{"formula": "wurtzite MnS", "xc": "HSE06", "computed bandgap energy [eV]": 3.9}
{"formula": "Ca12Ni2Sb3", "sg": "I4/mmm", "xc": "r2SCAN", "computed bandgap energy [eV]": 0.0}
{"formula": "CsSnIBr2", "sg": "P4/mbm", "xc": "HSE06", "computed bandgap energy [eV]": 0.8, "experimental value": "CsSnIBr2 (alloy, Pm-3m): band gap 1.65 eV (optical absorption onset)"}
{"formula": "K2HgGeO4", "sg": "I-4", "xc": "r2SCANh", "computed bandgap energy [eV]": 2.7}
{"formula": "Bi2NBr2F", "sg": "Pm", "xc": "HSE06", "computed bandgap energy [eV]": 2.4}
{"formula": "CsAgBrCl2", "sg": "I4/mmm", "xc": "HSEsol", "computed bandgap energy [eV]": 0.2}
{"formula": "Li3NbSe4", "sg": "P-43m", "xc": "HSE06", "computed bandgap energy [eV]": 3.2}
{"formula": "LiLuSe2", "sg": "R-3m", "xc": "PBE", "computed bandgap energy [eV]": 1.7}
{"formula": "fluorite-type SrBr2", "xc": "HSE06", "computed bandgap energy [eV]": 5.4}
{"formula": "CuNbO3", "sg": "C2/m", "xc": "HSE06", "computed bandgap energy [eV]": 2.4, "experimental value": "band gap 2.0 eV (approximate value)"}
{"formula": "K4ZnSb2", "sg": "R-3m", "xc": "HSE06", "computed bandgap energy [eV]": 1.6}
{"formula": "LiPbH3", "sg": "Pm-3m", "xc": "HSE06", "computed bandgap energy [eV]": 0.1}
{"formula": "Na2FeCl4", "sg": "Pbam", "xc": "r2SCAN+U", "computed bandgap energy [eV]": 3.5}
{"formula": "LiCeMgHg", "sg": "P4/nmm", "xc": "HSE06", "computed bandgap energy [eV]": 0.0}
{"formula": "CsPbSb", "sg": "P-4m2", "xc": "HSE06", "computed bandgap energy [eV]": 0.8}
{"formula": "MnFeBr4", "sg": "R-3m", "xc": "r2SCAN+U+rVV10", "computed bandgap energy [eV]": 2.4}